DFT results

1. C<sub>28</sub>H<sub>12</sub>F<sub>4</sub>N<sub>4</sub>O<sub>2</sub>S<sub>2</sub> (P-1), at p = 4 GPa: r²SCAN+D3(BJ) (remark: doubtful: the cell isn't fully relaxed) volume per atom 9.3 Å^3/atom [experimental value: C28H12F4N4O2S2 (P-1) at ambient pressure: volume 11.58 Å³/atom (298 K, diffraction)]
2. 2H-ScCuO2 (P63/mmc), +1.5% uniaxial strain along [0001]: MACE-MPA-0 (machine-learned potential) volume per atom 13.1 Å^3/atom [experimental value: unstrained ScCuO2 (P63/mmc): volume 12.79 Å³/atom (250 K, diffraction)]
3. UGeSe (I4/mmm): PET-OMat-S (machine-learned potential) volume per atom 21.6 Å^3/atom [experimental value: volume 21.87 Å³/atom (diffraction)]
4. Cu1 Hf1 Sc2 (P4/mmm): PET-OMat-S (machine-learned potential) volume per atom 20.2 Å^3/atom
5. Hf8 V1 (I4/mmm): r2SCAN meta-GGA volume per atom 21.2 Å^3/atom
6. Al3 Rh5 (Cmmm), biaxial ε<sub>∥</sub> = +1%, (001) plane: r2SCAN meta-GGA volume per atom 13.7 Å^3/atom
7. Al1 In1 N5 Sc3 (R3m): revTPSS volume per atom 11.2 Å^3/atom
8. As2 Ge1 Te4 (R-3m), uniaxial strain ε = -1% along [11-20]: r²SCAN+rVV10 volume per atom 27.7 Å^3/atom
9. Hf6 Mn1 Pd4 Ti1 (I4mm): DFT (PBEsol) (remark: not the ground state) volume per atom 17.8 Å^3/atom
10. Ga6AlAsSb6 (Imm2): GAM volume per atom 30.4 Å^3/atom
11. Sc2Cu6Ge (C2/m), -1.5% uniaxial strain along [100]: DFT (PBEsol) volume per atom 14.1 Å^3/atom
12. Ir1 Ru5 (Cmmm), at p = 9 GPa: DFT (PBEsol) volume per atom 13.1 Å^3/atom
13. Pd1 Sn1 (Pnma): PET-OMat-S (machine-learned potential) volume per atom 19.9 Å^3/atom [experimental value: volume 18.74 Å³/atom (diffraction)]
14. Mg2C3 (Pnnm): r2SCAN meta-GGA volume per atom 12.5 Å^3/atom
15. Bi2 In9 Sn1 (P4/mmm): DFT (PBEsol) volume per atom 26.8 Å^3/atom
16. GdRhP (I41md): HSE06 hybrid DFT volume per atom 18.7 Å^3/atom
17. ordered SnSe<sub>0.75</sub>Te<sub>0.25</sub> (Cmmm), biaxial ε<sub>∥</sub> = -2.4%, (010) plane: DFT (PBEsol) volume per atom 26.2 Å^3/atom
18. H3 Li1 O2 (C2/m): rev-vdW-DF2 volume per atom 7.5 Å^3/atom [experimental value: volume 7.59 Å³/atom (diffraction)]
19. CoIn6 (P4/mmm), -1% uniaxial strain along [100]: HISS volume per atom 22.6 Å^3/atom
20. Cu2 Ni1 Sn4 (C2/m): HSE12 volume per atom 19.0 Å^3/atom
21. Cd2 Ge1 P4 Sn1 (Fmm2): PET-OMat-S+D3(BJ) (machine-learned potential) volume per atom 23.7 Å^3/atom
22. Ca3 In1 Ni8 (R3m), at p = 20 GPa: r2SCAN meta-GGA volume per atom 12.8 Å^3/atom
23. Co4 Sc3 Zn1 (R-3m): SevenNet-0 (machine-learned potential) volume per atom 14.2 Å^3/atom
24. C8H7BrO2Ru (P-1): r²SCAN+D3(BJ) volume per atom 11.8 Å^3/atom [experimental value: volume 12.71 Å³/atom (298 K, diffraction)]
25. Ce1 Pt1 Zn2 (Cmcm): DFT (PBEsol) volume per atom 18.2 Å^3/atom
26. Hg1 Mg1 Se1 Te1 (P-4m2): PET-OMat-S (machine-learned potential) volume per atom 32.1 Å^3/atom
27. CaMgSb (I4/mmm): MACE-MPA-0 (machine-learned potential) volume per atom 27.6 Å^3/atom
28. C6H10S2 (P21/c), +1.5% biaxial strain in the (001) plane: rVV10 volume per atom 10.7 Å^3/atom
29. Ga1 Pt10 Y2 Zn3 (Amm2): r2SCAN meta-GGA volume per atom 15.8 Å^3/atom
30. Rb4NaInLi2Te4 (I-42m): WC volume per atom 35.6 Å^3/atom
31. Pb1 S1 (I4/mmm): DFT-LDA volume per atom 24.9 Å^3/atom [experimental value: Pb1 S1 (Fm-3m): volume 25.98 Å³/atom (200 K, diffraction)]
32. Se1 Te2 (R3m), at p = 1.5 GPa: DFT-LDA volume per atom 27.4 Å^3/atom